{"formula": "α-iron disilicide", "case": "(0 0 1) slab, film thickness 5.1 Å", "experiment": "FeSi2 (Cmce): work function 4.7 eV (film, ultraviolet photoelectron spectroscopy)", "xc": "TM", "vacuum work function [eV]": 5.25}
{"formula": "GaPt₃Ag₁₂", "sg": "No. 229", "xc": "PET-MAD-S 1.6 (machine-learned potential)", "bulk modulus B [GPa]": 103}